DFT results

At the PBE+D3(BJ) level, a 2D slab of molybdenum rhenium sulfide (MoReS₄) in Pm (1-layer slab) shows a work function Φ of 4.54 eV.
At the LDA level, the (100) face of Mn-Fe-Ni compound MnFeNi₂ in I4̄m2 (t_film = 7.1 Å) (remark: doubtful: it includes the strain energy of another functional's geometry) shows a specific surface energy of 2.98 J/m².
At the MACE-MPA-0 (machine-learned potential) level, Ga substituting for Mg in Be3MgO4 in I-42m (1 in 8) shows a substitution energy E_sub of 1.83 eV.
At the PBEsol level, Pd in Fm-3m shows an average volume per atom of 14.5 Å³ per atom. Experiment gives it a volume of 14.75 Å³/atom (diffraction).